Simulation summary

Q: What does LDA give for MoB (I41/amd)?
A: The volume is 10.0 Å3/atom.
Experiment gives MoB (I41/amd) a volume of 10.23 Å³/atom (diffraction).

Q: What does PBEsol give for a slab model of the (11-20) surface of CaSi2 (~8 Å thick, outermost Ca replaced by Cd)?
A: The average nearest-neighbour interatomic distance is 2.618 Å, the geometric thickness (center to center of the outermost atoms) is 6.397 Å and the substituent–host nearest-neighbor distance in the film is 3.190 Å.

Task: estimate the optB88-vdW result for Ge on the Ga site in GaIn2Te2Se (P3m1, No. 156) (1-in-4 replacement).
Answer: D(E) averaged from about 0.4 eV below to about 0.4 eV above E_F 0.429 states/eV per atom

Q: What does PBE+D3 give for the (11-20) face of GaInPSb (R3m, No. 160) (8.5 Å thick film)?
A: The electron affinity is 3.90 eV.

Task: estimate the r²SCAN+D3(BJ) result for a sheet of WSSe (P-3m1) (4 layers).
Answer: directional harmonic mean hole mass ⟨1/m_h*⟩⁻¹ 0.680 mₑ

Q: What does PW91 give for a neutral Ge monovacancy (next to 1 Ge and 3 Sn) in SnGeSi (P3m1, No. 156) (24-atom cell, chemical potentials of the pure elements) (remark: doubtful: it includes the strain energy of another functional's geometry)?
A: The defect formation enthalpy ΔH_f is 1.16 eV.

Task: estimate the MACE-MPA-0+D3(BJ) (machine-learned potential) result for P on the S site (site 4 of 4) in MoWS4 (R3m, No. 160) (1-in-16 replacement).
Answer: substitutional energy 1.53 eV

Q: What does PBE+D3 give for neutral antisite Li on the Pb sublattice in PbMgLi2 (P63/mmc, No. 194) (24-atom cell, chemical potentials of the pure elements) (remark: doubtful: it includes the strain energy of another functional's geometry)?
A: The defect formation enthalpy ΔH_f is 1.74 eV.